Computed values

TiV$_{4}$W [F-43m]; hybrid DFT (HSE06); average volume per atom: 14.1 Å^3/atom
HfTiIr2 [Imma]; hybrid DFT (HSE06); average volume per atom: 16.1 Å^3/atom
chalcopyrite-ordered Ga$_{2}$SbAs; DFT (LDA); average volume per atom: 24.9 Å^3/atom
PtPd2Ga [Fmmm]; r²SCAN+SOC; average volume per atom: 14.8 Å^3/atom
LiPbCl$_{3}$ [Pm]; DFT (PBEsol); average volume per atom: 28.5 Å^3/atom
GaAl$_{3}$As$_{4}$ [Pmm2]; DFT (LDA); average volume per atom: 22.3 Å^3/atom
Sc3AsS2Se4 [Cm], +2.25% uniaxial strain along [010]; HSE06+D3(BJ); average volume per atom: 21.7 Å^3/atom
PdTeSe [P3m1]; DFT (r2SCAN); average volume per atom: 22.5 Å^3/atom
BaCu$_{2}$Se$_{2}$ [P-3m1]; DFT (r2SCAN); average volume per atom: 22.7 Å^3/atom [expt.: BaCu2Se2 (Pnma): volume 21.75 Å³/atom (diffraction)]
CuYSe$_{2}$ [P3m1]; r²SCAN+SOC; average volume per atom: 27.2 Å^3/atom
CaY$_{2}$SnO [P4/mmm]; DFT (r2SCAN); average volume per atom: 21.7 Å^3/atom
CaMg$_{2}$AsP [P3m1], superlattice with 3/3 periodicity; DFT (r2SCAN); average volume per atom: 22.4 Å^3/atom
CsRbNa$_{2}$S$_{2}$ [P4mm]; DFT (r2SCAN); average volume per atom: 29.1 Å^3/atom
V$_{8}$NiPd$_{2}$Pt [C2/m]; PET-OMat-S (machine-learned potential); average volume per atom: 13.6 Å^3/atom
RbCsMgBrCl$_{3}$ [I4mm], (001) in-plane biaxial strain of +1%; DFT (PBEsol); average volume per atom: 30.9 Å^3/atom
BiSb$_{3}$Se$_{4}$Te$_{2}$ [R3m]; DFT (LDA); average volume per atom: 27.7 Å^3/atom